Simulation summary

- WZ AlAs, (11-20) slab, 8.0 Å thick film: DFT-PBE calculated direct band gap 1.725 eV; vs observed: bulk AlAs (zincblende, F-43m): smallest direct gap = 3.03 eV (300 K, excitonic gap, high impurity content, photoluminescence)
- AlN, (10-10) slab, 8.1 Å thick film: revTPSS calculated direct band gap 2.781 eV; vs observed: bulk AlN (wurtzite, P63mc): band gap = 6.2 eV (300 K, direct)
- trigonal GaIn2As3 in P3m1, (11-20) slab, 6.3 Å thick film: DFT (LDA) calculated direct band gap 0.695 eV
- monoclinic ordered Zr0.5Ti0.5O2 in P2/c: HSEsol calculated direct band gap 4.326 eV; vs observed: Zr0.5Ti0.5O2 (alloy, Pbcn): band gap = 3.65 eV (diffuse reflectance at room temperature)
- tetragonal Sn3MgO4 in I4mm, 2D slab, 2-layer: HSE06@PBE calculated direct band gap 2.670 eV
- monoclinic Ga3P2As in Cm, (010) slab, 11.7 Å thick film: PBE0@PBE calculated direct band gap 2.969 eV
- hexagonal ordered GaSe0.5S0.5 in P63mc, 2D slab, number of layers: 1: PBE+D3(BJ) calculated direct band gap 2.333 eV
- 4H-SnS2 in P63mc: DFT (LDA) calculated direct band gap 1.228 eV; vs observed: SnS2 (P-3m1): smallest direct gap = 2.88 eV (optical measurement)
- zinc-blende AlP, (110) slab, 5.8 Å thick film: DFT-PBE calculated direct band gap 0.586 eV; vs observed: bulk AlP (zincblende, F-43m): smallest direct gap = 3.62 eV (300 K, excitonic gap, photoluminescence)
- trigonal ZnCdMgTe3 in P3m1: PBE0@PBE calculated direct band gap 2.411 eV
- Au2SO4 in Fddd, sheet, 2 layers: hybrid DFT (HSE06) calculated direct band gap 3.075 eV
- orthorhombic ZrGe2SiO8 in Cmmm: HSE06@PBE calculated direct band gap 4.091 eV
- hexagonal BP in P63/mmc: DFT (r2SCAN) calculated direct band gap 0.296 eV; vs observed: BP (F-43m): smallest direct gap = 4.25 eV (film, photo- and electroreflectance)
- monoclinic ZrS2 in P21/c, (010) slab, 12.7 Å thick film: vdW-DF-cx calculated direct band gap 1.004 eV
- trigonal Cd2CaAs2 in P-3m1, (11-20) slab, 8.7 Å thick film: hybrid DFT (HSE06) calculated direct band gap 1.069 eV
- monoclinic ordered SnS0.5Se1.5 in Pm: PBE0@PBE calculated direct band gap 1.993 eV